DFT results

## tetragonal AgScSe$_{4}$Si (I$\bar{4}$, tetragonal)
PET-OMAD-S (machine-learned potential) results
volume: 24.8 Å³/atom

## monoclinic Y$_{2}$Sc$_{2}$InN$_{5}$ (yttrium scandium indium nitride) (C2, monoclinic)
r2SCAN results
volume: 13.0 Å³/atom

## L12 Cu$_{3}$Pd, under uniaxial strain of -2% in the [111] direction
PET-OMat-S (machine-learned potential) results
volume: 12.7 Å³/atom
expt.: unstrained Cu3Pd (Pm-3m): volume = 12.56 Å³/atom (diffraction)

## TiCu5As (P4/mmm)
PET-OMat-S (machine-learned potential) results
volume: 14.3 Å³/atom

## orthorhombic GdY$_{3}$Cu$_{2}$O$_{8}$ (gadolinium yttrium copper oxide) (Amm2, orthorhombic), under uniaxial strain of +1% in the [010] direction
r2SCAN results
volume: 12.5 Å³/atom

## triclinic Br$_{2}$CuFeI$_{2}$ (P1, triclinic)
HSE06 results
volume: 36.9 Å³/atom

## monoclinic Mg$_{2}$Hf$_{2}$SnO$_{8}$ (magnesium hafnium tin oxide) (C2/m, monoclinic)
HSE06 results
volume: 12.6 Å³/atom

## monoclinic HfS$_{3}$SeTi (Pm, monoclinic)
HSE06+D3 results
volume: 21.7 Å³/atom